{"compound": "hexagonal InGaO3", "method": "GW (G₀W₀@PBE)", "calculated minimum vertical band gap [eV]": 3.123, "experiment": "InGaO3 (β-Ga2O3 type, C2/m): band gap 3.3 eV (approximate)"}
{"compound": "LuCoH6", "space_group": "R-3m", "system": "+1.5% biaxial strain in the (0001) plane", "method": "HSE06", "calculated minimum vertical band gap [eV]": 3.405}
{"compound": "KAlSbH", "space_group": "No. 160", "system": "biaxial ε_∥ = -2%, (0001) plane", "method": "M06-2X", "calculated minimum vertical band gap [eV]": 4.604}
{"compound": "KNa2POS3", "space_group": "No. 8", "method": "revM06", "calculated minimum vertical band gap [eV]": 5.940}
{"compound": "Cs3WO3F3", "space_group": "No. 146", "method": "LDA", "calculated minimum vertical band gap [eV]": 4.534}
{"compound": "KSbO2", "space_group": "No. 15", "method": "HSE06", "calculated minimum vertical band gap [eV]": 2.931}
{"compound": "Al3GaC2O2", "space_group": "No. 42", "system": "[010] axis strained uniaxially by +0.8%", "method": "HISS", "calculated minimum vertical band gap [eV]": 2.915, "energy difference ΔE with respect to the unstrained lattice [meV per atom]": 0.538, "applied uniaxial stress (σ > 0 for tension) [GPa]": 1.937}
{"compound": "MgTiN2", "space_group": "No. 166", "system": "at the lattice parameters of MgZrN2", "method": "HSE06", "calculated minimum vertical band gap [eV]": 2.315}
{"compound": "Mg3Zn2Te5", "space_group": "No. 119", "method": "HSE12s", "calculated minimum vertical band gap [eV]": 2.674}
{"compound": "2H-WTe2", "space_group": "No. 194", "system": "+1.6% [0001] uniaxial strain, lateral dimensions fixed", "method": "LMBJ", "calculated minimum vertical band gap [eV]": 1.042}
{"compound": "Pb2Sn2HgS5", "space_group": "No. 8", "system": "biaxial ε_∥ = +1.5%, (010) plane", "method": "PBEsol", "calculated minimum vertical band gap [eV]": 0.401}
{"compound": "rock-salt GaN", "space_group": "No. 225", "system": "[001] axis strained uniaxially by -1%", "method": "AM05", "calculated minimum vertical band gap [eV]": 2.823, "experiment": "unstrained GaN (wurtzite, P63mc): band gap 3.4 eV (optical)"}
{"compound": "AgCuZnSiSe4", "space_group": "No. 82", "method": "PBEsol", "calculated minimum vertical band gap [eV]": 0.652}
{"compound": "CaCdZn2S4", "space_group": "No. 38", "system": "+1.5% [100] uniaxial strain, lateral dimensions fixed", "method": "r2SCANh", "calculated minimum vertical band gap [eV]": 2.745}
{"compound": "HfZrPtSe6", "space_group": "No. 156", "system": "+1% equibiaxial strain in (0001), other strain components zero", "method": "HSE06", "calculated minimum vertical band gap [eV]": 1.376}
{"compound": "Mg2ScTaO6", "space_group": "No. 146", "system": "biaxial ε_∥ = -0.75%, (0001) plane", "method": "HSE06", "calculated minimum vertical band gap [eV]": 6.264}